According to DFT-r2SCAN, a (100) slab of ordered Hf0.5Zr0.5TaSi (No. 107) (3.8 Å film) has a surface formation energy of 2.5 J/m^2.
According to HISS, Y substituting for La (site 2 of 2) in La6RuIr2Rh (R3) (1 in 18) has an electronic density of states near the Fermi level (within about 0.4 eV) of 0.450 states/eV per atom.
At the PET-OMat-S (machine-learned potential) level, a (100) slab of VMoRu (No. 129) (4.5 Å film) shows a surface formation energy of 2.9 J/m^2.
According to DFT-PBEsol, K2LiRhH6 (No. 225) has a mean clamped-ion dielectric constant of 3.977, a zero-frequency electronic refractive index (directional average) of 1.994 and a double refraction (n_e − n_o) of 0.000.
According to mTASK, a (101) slab of AuAlS2 (No. 84) (16.7 Å film) has a calculated direct gap E_g,dir of 3.848 eV.
According to optB88-vdW, a (100) slab of ordered Sc0.5Al0.5N (No. 129) (12.3 Å film) has an electron affinity of 3.4 eV.
According to DFT-PBEsol, a (11-20) slab of A-Gd2O3 (3.7 Å film) has a maximum local spin moment of 6.787 μ_B.
According to BEEF-vdW, Hf2TiTe6 (No. 148) has an electronic density of states near the Fermi level (within about 0.4 eV) of 0.410 states/eV per atom.
At the DFT-r2SCAN level, Sr4Cu4Sb3As (I4mm) shows a ΔH_f of -0.8 eV per atom.
According to r²SCAN+rVV10, a neutral Ta vacancy (site 1 of 2) in Ta2WMoSe8 (P1) (24-atom cell) has an average outward movement of the atoms coordinating the defect site of 0.039 Å and a largest host-atom relaxation distance of 0.435 Å.
At the DFT-r2SCAN level, a (100) slab of SrMg2PtSi (No. 107) (8.8 Å film) shows a mean NN distance of 2.642 Å, a separation of the film's two opposite outermost atomic planes of 6.666 Å and a minimum nearest-neighbour distance of 2.312 Å.
According to DFT-PBEsol, substitutional Sb on the Ge site (Sb_Ge) (6-fold site) in BaGe7P12 (No. 148) (1 in 14) has a calculated widest band gap in the vicinity of the Fermi level of 0.699 eV and a calculated energy of the lowest unoccupied state relative to the highest occupied state of 0.000 eV. In the lab, undoped BaGe7P12 (R-3) shows a band gap of 1.6 eV (powder, diffuse reflectance).
According to DFT-r2SCAN, substitutional Ti on the Hf site (Ti_Hf) (site 1 of 2) in Hf4C2AsTe (No. 187) (1 in 16) has a unit cell dimension a of 3.464 Å, a lattice constant c of 12.72 Å, a mean dopant–neighbour distance over the 3 closest atoms of 2.269 Å and a relative change in volume per atom of -0.757 %.
At the DFT-r2SCAN level, K2MgZrS4 (No. 10) shows an average distance between S and its 3 nearest neighbours of 2.619 Å.
According to DFT-HSE06, a slab cut parallel to the (001) plane of WAl (about 11 Å thick) has a calculated electronic band gap of 0.0 eV.
At the DFT-r2SCAN level, substitutional Ta on the Nb site (Ta_Nb) (site 2 of 2) in Ca2Nb3O8 (No. 12) (1 in 6) shows a unit cell dimension a of 11.62 Å, a unit-cell parameter b of 6.216 Å, a lattice constant c of 5.097 Å, a mean dopant–neighbour distance over the 6 closest atoms of 2.010 Å and a relative change in volume per atom of 0.243 %.
According to HISS, a (100) slab of RbAu2PSe4 (No. 23) (12.8 Å film) has an electron affinity of 2.9 eV.
According to DFT-PBEsol, substitutional Li on the Pd site (Li_Pd) in TiPd2 (No. 139) (1 in 18) has an electronic density of states near the Fermi level (within about 0.4 eV) of 0.637 states/eV per atom.
According to DFT-r2SCAN, CaEuFe4Si4 (No. 65) (remark: doubtful: it relaxed to a cell whose proportions differ from the given one's by over 8%) has an electronic density of states near the Fermi level (within about 0.4 eV) of 0.949 states/eV per atom, a near-E_F spin polarization of 47.65 %, a G_Hill of 56.21 GPa, a Young's modulus E in the Hill approximation of 142.1 GPa, a highest Gamma-point phonon wavenumber of the calculated cell of 362.4 cm-1 and a maximum local spin moment of 6.652 μ_B.
According to DFT-r2SCAN, a (110) slab of PuRu (No. 221) (9.4 Å film) (remark: doubtful) has a magnetic moment of 2.1 Bohr magnetons per atom.
At the r²SCAN+D3(BJ) level, the neutral Br vacancy (V_Br) in TaCl3Br (No. 71) (30-atom cell) shows a cell spin magnetic moment of 1 μ_B and a maximum local spin moment of 0.194 μ_B.
At the SevenNet-0 (machine-learned potential) level, Sc2CuNi5Ge (No. 8) shows a ΔH_f of -0.5 eV per atom.
According to DFT-HSE06, Ta3Co6AsP5 (P31m) (middle pair) has an electronic density of states near the Fermi level (within about 0.4 eV) of 0.372 states/eV per atom.
According to DFT-r2SCAN, substitutional Mg (Mg_Ru) in hcp Ru (1 in 36) has a unit cell dimension a of 2.709 Å, a lattice constant c of 4.286 Å, a mean dopant–neighbour distance over the 12 closest atoms of 2.725 Å and a relative change in volume per atom of 0.520 %.